hybrid DFT (HSE06) run on tetragonal ZrPt2Si2(100) surface [#129], 7.8 Å film finished: work function Φ = 4.49 eV
r2SCAN+D3(BJ)-ATM+SOC run on cubic Ba2AuP(110) surface [#225], 13.8 Å film finished: surface energy per unit area = 0.66 J/m²
DFT-PBEsol run on tetragonal Hf4ZnGa(101) surface [#124], 4.0 Å film finished: calculated E_gap = 0.00 eV
DFT (r2SCAN) run on cubic Cs2HgF6 [#225] (remark: doubtful: the cells may be in different spin or electronic states, so their differences needn't come from the stated change) finished: D(E) averaged from about 0.2 eV below to about 0.2 eV above E_F = 1.124 states/eV per atom
HSE06@PBE run on orthorhombic Cd2SeTe(110) surface [#31], 8.0 Å film finished: ionization energy = 5.91 eV
r2SCAN+SOC run on orthorhombic NbW [#38] (remark: doubtful: it includes the strain energy of another functional's geometry) finished: heat of formation = -0.03 eV/atom
DFT-PBEsol run on orthorhombic Cr2Pd6Ni(010) surface [#69], 11.1 Å film (remark: not the ground state) finished: surface energy per unit area = 1.62 J/m²
PET-OMat-S (machine-learned potential) run on rock salt ScN [#225], neutral N_{i}, 32-atom cell, Sc-rich finished: E_f = 7.76 eV
DFT (LDA) run on trigonal BaSrPd2P2 [#164], As_{P}, 1 in 8 finished: D(E) averaged from about 0.4 eV below to about 0.4 eV above E_F = 0.589 states/eV per atom
DFT (r2SCAN) run on PtPd2Te4Se2 [Cm], Cl substituting for Se (next to 3 Pd), 1 in 6 finished: energy of substitution = -0.44 eV
DFT (r2SCAN) run on triclinic Re4Al11 [#2], neutral Re_{Al} (site 5 of 6), 30-atom cell, Re-rich finished: E_f = 1.36 eV
hybrid DFT (HSE06) run on Mg3MoN4 [C2/m], (110) surface, 11.2 Å film finished: ionization energy = 5.02 eV
r2SCAN+rVV10 run on rhombohedral Ta2WMoO11 [#160] finished: heat of formation = -2.60 eV/atom
hybrid DFT (HSE06) run on trigonal SrAg2Te2 [#164], neutral V_{Te}, 45-atom cell, from the pure elements (remark: doubtful: it includes the strain energy of another functional's geometry) finished: E_f = 2.48 eV
HISS run on tetragonal Y5NiAu4(110) surface [#123], 7.5 Å film finished: calculated E_gap = 0.00 eV
hybrid DFT (HSE06) run on monoclinic InGa2AlP4 [#6], Pb_{In}, 1 in 4 finished: calculated max. energy gap near E_F = 1.196 eV, calculated gap between the highest occupied and lowest unoccupied levels = 0.000 eV
optB88-vdW run on HgTe [F-43m] finished: calculated gap between the highest occupied and lowest unoccupied levels = 0.000 eV
HISS run on Zn2InAl2, thin (100)-oriented layer, about 10 Å thick (on the ordered crystal's own axes), with Tl for the outermost In finished: work function Φ = 4.41 eV
hybrid DFT (HSE06) run on Sr3WO6 [P21/c], Mg substituting for Sr (8-fold site), 16.7% Mg finished: a-axis lattice constant = 5.727 Å, unit cell dimension b = 5.927 Å, unit-cell parameter c = 10.11 Å, mean distance between the dopant and its 8 nearest neighbours = 2.626 Å, relative change in volume per atom = -4.147 %
r2SCAN0 run on chalcopyrite CuBS2 finished: calculated max. energy gap near E_F = 3.646 eV, calculated gap between the highest occupied and lowest unoccupied levels = 3.646 eV [expt.: optical gap 3.61 eV (at an unstated temperature, by diffuse reflectance, on a powder)]
HSE12 run on rhombohedral In4AlAs3Sb2(11-20) surface [#160], 6.5 Å film finished: calculated E_gap = 1.03 eV
DFT (r2SCAN) run on orthorhombic BaIr2Sn2 [#67], Ni_{Ir} (4-fold site), 1 in 12 finished: a-axis lattice constant = 6.564 Å, unit cell dimension b = 6.513 Å, unit-cell parameter c = 10.87 Å, mean distance between the dopant and its 4 nearest neighbours = 2.600 Å, relative change in volume per atom = -0.112 %
DFT-PBEsol run on delafossite PdCoO2, Rh_{Pd}, 14.3% Rh finished: D(E) averaged from about 0.4 eV below to about 0.4 eV above E_F = 0.400 states/eV per atom
DFT-PBEsol run on hexagonal SrTiSn3 [#194] finished: D(E) averaged from about 0.4 eV below to about 0.4 eV above E_F = 0.641 states/eV per atom